Calculations on WFeBi2 in Cm with r2SCAN+rVV10 yield a largest atom-resolved magnetic moment of 3.14 μ_B and an absolute spin polarisation at the Fermi level of 17 %.
With r2SCAN, we obtain for Sr3Ni2O6 in R-3c (remark: the magnetic order is undecided) a largest atom-resolved magnetic moment of 1.63 μ_B, a magnetization of 0.17 T and an energy of the lowest non-ferromagnetic order relative to the ferromagnetic state of -1 meV per magnetic atom.
With r2SCAN, we obtain for CsPdF4 in C2/c a largest atom-resolved magnetic moment of 0.45 μ_B, a magnetization of 0.00 T and an energy of the lowest non-ferromagnetic order relative to the ferromagnetic state of -36 meV per magnetic atom.
Calculations on CaYNiF7 in P21 with r2SCAN+U yield a largest atom-resolved magnetic moment of 1.75 μ_B, a magnetization of 0.00 T and an energy of the lowest non-ferromagnetic order relative to the ferromagnetic state of -6 meV per magnetic atom.
Calculations on ZnNiFeGaO5 in Pm with r2SCAN+U yield a largest atom-resolved magnetic moment of 3.97 μ_B, a magnetization of 0.00 T and an energy of the lowest non-ferromagnetic order relative to the ferromagnetic state of -78 meV per magnetic atom.
Calculations on Cu2Ni2Fe5O12 in C2/m with r2SCAN yield a largest atom-resolved magnetic moment of 3.81 μ_B, a magnetization of 0.00 T and an energy of the lowest non-ferromagnetic order relative to the ferromagnetic state of -185 meV per magnetic atom.
Calculations on Rb3Cu2Cl9 in C2/c with HSE06 (remark: the magnetic order is undecided) yield a largest atom-resolved magnetic moment of 0.85 μ_B and a magnetization of 0.00 T.
With r2SCAN, we obtain for Mn2Co2C in P4/mmm a largest atom-resolved magnetic moment of 3.96 μ_B, a magnetization of 0.89 T, an absolute spin polarisation at the Fermi level of 6 % and an energy of the lowest non-ferromagnetic order relative to the ferromagnetic state of -28 meV per magnetic atom.
Calculations on Ti4CoIr in P4/nbm with r2SCAN yield a largest atom-resolved magnetic moment of 0.60 μ_B, a magnetization of 0.00 T, an absolute spin polarisation at the Fermi level of 0.00 % and an energy of the lowest non-ferromagnetic order relative to the ferromagnetic state of -21 meV per magnetic atom.
With r2SCAN, we obtain for Tl5Gd3O12 in R-3 (remark: the magnetic order is undecided) a largest atom-resolved magnetic moment of 6.85 μ_B, a magnetization of 0.00 T and an energy of the lowest non-ferromagnetic order relative to the ferromagnetic state of -2 meV per magnetic atom.
With HSE06, we obtain for KCuNiF6 in F-43m a largest atom-resolved magnetic moment of 1.69 μ_B and a magnetization of 0.00 T.
With r2SCAN, we obtain for SrIn2RuO6 in P21 (remark: the magnetic order is undecided) a largest atom-resolved magnetic moment of 1.09 μ_B, a magnetization of 0.19 T and an energy of the lowest non-ferromagnetic order relative to the ferromagnetic state of 0.0 meV per magnetic atom.
With r2SCAN, we obtain for Hf3Se2S in P4/mmm a largest atom-resolved magnetic moment of 0.15 μ_B, a magnetization of 0.09 T, an absolute spin polarisation at the Fermi level of 33 % and an energy of the lowest non-ferromagnetic order relative to the ferromagnetic state of 8 meV per magnetic atom.
Calculations on V2ZnSn2 in I4/mmm with r2SCAN yield a largest atom-resolved magnetic moment of 1.77 μ_B, a magnetization of 0.00 T, an absolute spin polarisation at the Fermi level of 0.00 % and an energy of the lowest non-ferromagnetic order relative to the ferromagnetic state of -144 meV per magnetic atom.
Calculations on Fe11Mo6O32 in P-42m with r2SCAN+U (remark: the magnetic order is undecided) yield a largest atom-resolved magnetic moment of 3.92 μ_B and a magnetization of 0.25 T.
Calculations on AlTiNS2 in Pm with r2SCAN+rVV10 (remark: the magnetic order is undecided) yield a largest atom-resolved magnetic moment of 0.20 μ_B, a magnetization of 0.00 T, an absolute spin polarisation at the Fermi level of 7 % and an energy of the lowest non-ferromagnetic order relative to the ferromagnetic state of 2 meV per magnetic atom.
With r2SCAN, we obtain for Mg4Ru2O9 in P-3c1 a largest atom-resolved magnetic moment of 1.48 μ_B, a magnetization of 0.00 T and an energy of the lowest non-ferromagnetic order relative to the ferromagnetic state of -38 meV per magnetic atom.
With r2SCAN, we obtain for Ba3FeWN5 in C2/m a largest atom-resolved magnetic moment of 3.31 μ_B, a magnetization of 0.00 T and an energy of the lowest non-ferromagnetic order relative to the ferromagnetic state of -53.2 meV per magnetic atom.
With r2SCAN, we obtain for Ca2Fe3RuGe4 in P1 (remark: the magnetic order is undecided) a largest atom-resolved magnetic moment of 2.69 μ_B, a magnetization of 0.00 T, an absolute spin polarisation at the Fermi level of 0.00 % and an energy of the lowest non-ferromagnetic order relative to the ferromagnetic state of -2 meV per magnetic atom.
Calculations on GeW2O7 in C2 with r2SCAN+U+rVV10 (remark: the magnetic order is undecided) yield a largest atom-resolved magnetic moment of 0.38 μ_B and a magnetization of 0.19 T.
With r2SCAN, we obtain for CrGa4Ge in C2/m a largest atom-resolved magnetic moment of 1.83 μ_B, a magnetization of 0.00 T, an absolute spin polarisation at the Fermi level of 0.00 % and an energy of the lowest non-ferromagnetic order relative to the ferromagnetic state of -11 meV per magnetic atom.
Calculations on AgFeF5 in C2/m with HSE06 yield a largest atom-resolved magnetic moment of 4.07 μ_B, a magnetization of 0.00 T and an energy of the lowest non-ferromagnetic order relative to the ferromagnetic state of -128 meV per magnetic atom.
With r2SCAN, we obtain for KBaBi2MnFe3O10 in Imm2 a largest atom-resolved magnetic moment of 3.64 μ_B, a magnetization of 0.00 T and an energy of the lowest non-ferromagnetic order relative to the ferromagnetic state of -291.1 meV per magnetic atom.
Calculations on Li2GeIrO6 in Pnn2 with HSE06 yield a largest atom-resolved magnetic moment of 1.11 μ_B, a magnetization of 0.00 T and an energy of the lowest non-ferromagnetic order relative to the ferromagnetic state of -39 meV per magnetic atom.
Calculations on CuTiS2 in P3m1 with r2SCAN yield a largest atom-resolved magnetic moment of 0.78 μ_B, a magnetization of 0.17 T, an absolute spin polarisation at the Fermi level of 100 % and an energy of the lowest non-ferromagnetic order relative to the ferromagnetic state of 6 meV per magnetic atom.
Calculations on L10 CoPt in P4/mmm with r2SCAN yield a largest atom-resolved magnetic moment of 2.20 μ_B, a magnetization of 1.07 T, an absolute spin polarisation at the Fermi level of 59 % and an energy of the lowest non-ferromagnetic order relative to the ferromagnetic state of 25 meV per magnetic atom. In the lab, it shows an ordered moment of 1.7 μB (for Co, on a powder) and a net moment of 1.2 μB/atom.
With r2SCAN, we obtain for Sr2RhO5 in P212121 a largest atom-resolved magnetic moment of 1.16 μ_B, a magnetization of 0.00 T and an energy of the lowest non-ferromagnetic order relative to the ferromagnetic state of -4 meV per magnetic atom.
Calculations on Hf4Nb2Mn7 in R-3m with r2SCAN yield a largest atom-resolved magnetic moment of 3.10 μ_B, a magnetization of 0.15 T and an absolute spin polarisation at the Fermi level of 9 %.
Calculations on Ni2Ir2S5 in R-3m with r2SCAN+rVV10 yield a largest atom-resolved magnetic moment of 0.96 μ_B, a magnetization of 0.07 T and an absolute spin polarisation at the Fermi level of 26 %.
With r2SCAN, we obtain for Ni4Pd11ZnSe2 in P4/mmm (remark: the magnetic order is undecided) a largest atom-resolved magnetic moment of 1.16 μ_B and a magnetization of 0.21 T.
With r2SCAN+U, we obtain for CrMoF6 in R-3 a largest atom-resolved magnetic moment of 2.38 μ_B, a magnetization of 0.00 T and an energy of the lowest non-ferromagnetic order relative to the ferromagnetic state of -8 meV per magnetic atom.
Calculations on VRhGe in Pnma with r2SCAN yield a largest atom-resolved magnetic moment of 1.93 μ_B, a magnetization of 0.00 T, an absolute spin polarisation at the Fermi level of 0.00 % and an energy of the lowest non-ferromagnetic order relative to the ferromagnetic state of -103 meV per magnetic atom.